DFT results

| Compound | Symmetry | Case | Theory | Remark | Result | measured |
|---|---|---|---|---|---|---|
| Sr3HgF8 | Pm-3m | - | PBEsol | - | static dielectric constant 8.3 | - |
| Mg$_{2}$PbS$_{3}$ | P$\bar{3}$m1 | - | PBEsol | - | K$_{0}$ 71 GPa | - |
| Pd$_{2}$AgAu | P2/m | - | LDA | - | ΔH$_{f}$ -0.07 eV/atom | - |
| NbW$_{2}$C | Cmcm | - | vdW-DF3-opt1 | - | N(E) within ~0.2 eV of E$_{F}$ 0.587 states/eV per atom | - |
| Ga$_{3}$PAsSb | P3m1 | - | WC | - | N(E) within ~0.2 eV of E$_{F}$ 0.033 states/eV per atom | - |
| Sc$_{6}$CuP$_{2}$ | P$\bar{6}$2m | - | PBEsol | - | isotropic aggregate V$_{S}$ 3.495 km s⁻¹; elastic Debye temperature θ$_{D}$ 438.5 K | - |
| BaSr$_{3}$Ga$_{4}$In$_{4}$ | Pm | - | PBEsol | without LO-TO splitting | ω$_{max}$(Γ) 172 cm-1 | - |
| Ti$_{3}$TaIn$_{2}$C$_{2}$ | P3m1 | - | PET-MAD-S 1.6 (machine-learned potential) | - | elastic stiffness c44 84.32 GPa; ν$_{VRH}$ 0.218; longitudinal sound velocity v$_{l}$ (polycrystalline) 5.485 km s⁻¹; isotropic aggregate V$_{S}$ 3.295 km s⁻¹; elastic Debye temperature θ$_{D}$ 439.2 K | - |
| Ca$_{2}$HfTaN$_{4}$ | P2/m | - | LDA | - | N(E) within ~0.2 eV of E$_{F}$ 0.191 states/eV per atom | - |
| Rb$_{2}$SeCl$_{4}$I$_{2}$ | I4/mmm | - | r2SCAN | - | ρ$_{calc}$ 3.552 g/cm³; average nearest-neighbour interatomic distance 2.803 Å; lattice parameter a 7.673 Å; mean shortest distance from I to any other atom 2.805 Å | - |
| SrMgS2O8 | R-3 | - | HSE06 | - | ΔH$_{f}$ -2.15 eV/atom | - |
| Cs5CuSb2 | R-3m | - | PBEsol | - | elastic stiffness c13 4.46 GPa; elastic stiffness c33 36.28 GPa; elastic stiffness c44 3.03 GPa; ν$_{VRH}$ 0.343; longitudinal sound velocity v$_{l}$ (polycrystalline) 2.109 km s⁻¹; isotropic aggregate V$_{S}$ 1.030 km s⁻¹ | - |
| CsZnInBr$_{2}$Cl$_{4}$ | C2 | - | r2SCAN | - | ΔH$_{f}$ -1.53 eV/atom | - |
| Sr$_{5}$LaMg$_{2}$Ag$_{4}$ | I4/mmm | - | HISS | - | cell volume per atom 32.6 Å³/atom | - |
| SnInBiSe | P3m1 | - | PET-OMAD-S+D3(BJ) (machine-learned potential) | - | cell volume per atom 30.4 Å³/atom | - |
| 2H-WS$_{2}$ | - | +4.5% shear strain between [0001] and [1-100] | rVV10 | without LO-TO splitting | ω$_{max}$(Γ) 419 cm-1 | unstrained WS2 (P63/mmc): highest zone-centre phonon 438.3 cm⁻¹ (powder, 300 K, infrared reflectance) |